DFT results

crystal	space group	case	functional	result	experiment
dysprosium platinum silicide (DyPt3Si2)	Imma	(121) surface plane	r2SCAN	work function 4.43 eV	-
AlSb	F-43m	-	HSE06	volume 29.4 Å³ per atom	volume = 28.86 Å³/atom (diffraction)